Calculated properties

InCaCsBr₂Cl₄ [C2] | r2SCAN meta-GGA | electron effective mass 0.85 electron masses
InAl2As3 [Imm2], -2.4% biaxial strain in the (001) plane | r2SCAN meta-GGA | longest distance from As to its first shell of neighbours 2.624 Å | strain normal to the (001) plane 2.341 %
NiSn [P6/mmm] | vdW-DF2 (remark: without LO-TO splitting) | highest zone-center phonon 190 cm⁻¹
cesium potassium hydride CsK₃H₄ [I4/mmm], biaxially strained by +2.4% in the (001) plane | r2SCAN meta-GGA | lowest optical phonon at the zone centre (negative if imaginary) 56.03 cm⁻¹ | mean electronic relative permittivity 2.638 | long-wavelength refractive index (mean over directions) 1.624 | birefringence (extraordinary less ordinary index) -0.010
BiGaO3 [Pcca] | DFT (PBEsol) | volume 13.8 Å³ per atom
potassium gold chloride K₄AuCl₃ [Pm3̄m] | HSE06 hybrid DFT | volume 34.0 Å³ per atom
CaSnSSe [Pmm2], on the lattice of SrSnSSe | HSE06 hybrid DFT | theoretical smallest direct gap 0.727 eV
thallium zirconium fluoride Tl₂ZrF₆ [P3̄m1], pressure: 5 GPa | r2SCAN meta-GGA | volume 15.4 Å³ per atom
intermetallic Ru₃CdAl₄ [Pmmm] | r²SCAN+SOC | density of states within about 0.2 eV of the Fermi level 0.290 states/eV per atom
In₆PSb₅ [C222], pressure: 0.5 GPa | r2SCAN meta-GGA | longest distance from In to its first shell of neighbours 2.837 Å | change in volume -1.034 %
CaBO₃ [P1] | DFT (PBEsol) (remark: doubtful) | electron effective mass 3.28 electron masses
AlAsO4 [Fd-3m] | HSE06 hybrid DFT | volume 10.4 Å³ per atom; vs experiment: AlAsO4 (P3121): volume = 13.61 Å³/atom (173 K, diffraction)
LiSi₂P₃ [Imm2] | TPSS | theoretical smallest direct gap 0.246 eV
DyIrSi3 [I4mm], -2% uniaxial strain along [100] | PET-OMat-S (machine-learned potential) | energy relative to the unstrained cell 2.372 meV/atom | uniaxial stress, positive in tension -2.005 GPa
Ge4SSeTe2 [R-3m] | PBEsol+SOC (remark: doubtful: it includes the strain energy of another functional's geometry) | formation energy -0.16 eV per atom
double perovskite strontium aluminum niobate, biaxially strained by +1% in the (110) plane | DFT (PBEsol) | energy relative to the unstrained cell 2.654 meV/atom | mean in-plane stress, positive in tension 3.573 GPa